Computed values

Task: estimate the DFT (PBEsol) result for TlPF₄ (C2, monoclinic) (remark: without LO-TO splitting).
Answer: maximum zone-center phonon frequency (no LO-TO splitting) 749 cm⁻¹

Q: What does WC give for Sr2SSe (R3m) (remark: doubtful: it includes the strain energy of another functional's geometry)?
A: The relative energy vs. the P4/mmm polymorph is 75.41 meV/atom.

Q: What does r2SCAN meta-GGA give for ZnMg₃S₃Se (R3m, rhombohedral) (+1% (112̄0) biaxial strain)?
A: The calculated band gap is 2.68 eV.

Task: estimate the r2SCAN+D3(BJ) result for AgF2H (P63/mmc).
Answer: lowest zone-center optical phonon frequency (negative if imaginary) 11.67 cm⁻¹, average ε_∞ 2.319, directionally averaged long-wavelength refractive index 1.523 and birefringence Δn (n_e − n_o) 0.032

Task: estimate the r2SCAN meta-GGA result for ordered Ge₀.₇₅Si₀.₂₅O₂ (Pmmm, orthorhombic).
Answer: θ_D^el 842.4 K

Task: estimate the PET-MAD-S 1.6 (machine-learned potential) result for Rh₄AlGaSi₄ (C2/m, monoclinic).
Answer: cell volume per atom 14.4 A^3/atom

Task: estimate the AM05 result for SrMg₂Cu₂ (Fmmm, orthorhombic).
Answer: D(E) averaged from about 0.4 eV below to about 0.4 eV above E_F 0.530 states/eV per atom

Q: What does PET-MAD-S 1.6 (machine-learned potential) give for Cu₂In₂SSe₃ (C2, monoclinic)?
A: The heat of formation is -0.58 eV per atom.

Task: estimate the HSE06 hybrid DFT result for Cs₂PbClI₃Br₂ (Fmm2, orthorhombic) (remark: doubtful).
Answer: hole effective mass (harmonic mean over directions) 0.794 m0

Q: What does DFT (PBEsol) give for Ca2Ru (Fm-3m)?
A: The D(E) averaged from about 0.2 eV below to about 0.2 eV above E_F is 0.923 states/eV per atom, the Fermi velocity averaged over the Fermi surface is 1.525 10⁵ m/s, the polycrystalline shear modulus in the Voigt-Reuss-Hill approximation is 17.50 GPa, the Young's modulus E in the Hill approximation is 46.12 GPa, the elastic stiffness constant C11 is 90.43 GPa and the elastic stiffness constant C12 is 18.01 GPa.

When LaAlO3 (Pm-3m) is measured, the volume is 11.08 Å³/atom (diffraction).
Task: estimate the r2SCAN meta-GGA result for LaAlO₃ (lanthanum aluminium oxide) (P2₁/m, monoclinic).
Answer: cell volume per atom 14.0 A^3/atom

Q: What does r2SCAN meta-GGA give for SrAg2P2 (I4/mmm) (on the lattice of SrPd2P2)?
A: The calculated band gap is 0.00 eV.

Q: What does PET-OMat-S (machine-learned potential) give for Ga₄Al₂P₅Sb (P3m1, trigonal)?
A: The bulk modulus is 69 GPa.

Task: estimate the PET-OMat-S (machine-learned potential) result for CdHgTl2Cl2 (P-4m2).
Answer: highest phonon frequency at q = 0 for the cell used in the calculation 105.8 cm⁻¹ and formation energy referenced to the P4/nmm phases of HgTlCl and CdTlCl -3.581 meV/atom

Task: estimate the DFT (PBEsol) result for Pb₂SnGeP₄ (I4̄, tetragonal) (constrained to the Cd₂SnGeP₄ lattice).
Answer: D(E) averaged from about 0.2 eV below to about 0.2 eV above E_F 0.401 states/eV per atom

Task: estimate the MACE-MPA-0 (machine-learned potential) result for GaGePb (R-3m).
Answer: elastic stiffness constant C44 14.07 GPa, Poisson's ratio from the Hill-averaged bulk and shear moduli 0.399, longitudinal sound velocity v_l (polycrystalline) 2.632 km/s, v_t (polycrystal) 1.079 km/s and θ_D^el 118.3 K

Q: What does SevenNet-l3i5 (machine-learned potential) give for ordered GeS₀.₂Te₀.₈ (C2/m, monoclinic)?
A: The heat of formation is -0.09 eV per atom.

Task: estimate the MACE-MPA-0 (machine-learned potential) result for Cs₂Sb₂OTe₃ (P1, triclinic).
Answer: cell volume per atom 43.7 A^3/atom

Task: estimate the Stillinger-Weber (force field) result for Hg6SSe5 (P3m1).
Answer: polycrystalline shear modulus in the Voigt-Reuss-Hill approximation 19.61 GPa, Young's modulus E in the Hill approximation 52.49 GPa, elastic stiffness constant C11 81.94 GPa, elastic stiffness constant C12 42.46 GPa, elastic stiffness constant C13 38.26 GPa and elastic stiffness constant C33 85.63 GPa

As measured, SiO2 (rutile (stishovite), P42/mnm) has a highest zone-centre phonon of 967 cm⁻¹ (Raman scattering).
Q: What does r2SCAN meta-GGA give for SiO₂ (silicon(IV) oxide) (I4₁/amd, tetragonal) (remark: without LO-TO splitting)?
A: The maximum zone-center phonon frequency (no LO-TO splitting) is 947 cm⁻¹.

Task: estimate the DFT-LDA result for ordered Ge₀.₇₅Si₀.₂₅ (P4̄m2, tetragonal) (pressurized to 8 GPa) (remark: doubtful: the gap is so narrow that the bands may be inverted).
Answer: hole effective mass (harmonic mean over directions) 0.122 m0

Task: estimate the r2SCAN meta-GGA result for TiVCSi (Pmm2, orthorhombic).
Answer: cell volume per atom 12.6 A^3/atom

Task: estimate the SCAN result for Ca₆SiGeO₂ (Imm2, orthorhombic) (remark: doubtful: the gap is so narrow that the bands may be inverted).
Answer: hole effective mass (harmonic mean over directions) 0.086 m0

In the lab, CoO (fcc, Fm-3m) shows a density of 6.45 g/cm³.
Task: estimate the DFT (PBEsol) result for CoO (cobaltous oxide) (Cmc2₁, orthorhombic).
Answer: density 5.938 g/cm3, average distance from each atom to its closest neighbor 1.886 Å, lattice parameter a 3.106 Å, lattice constant b 5.090 Å, cell parameter along the c axis 5.302 Å and mean distance between the cobalt site and the 4 closest atoms 1.902 Å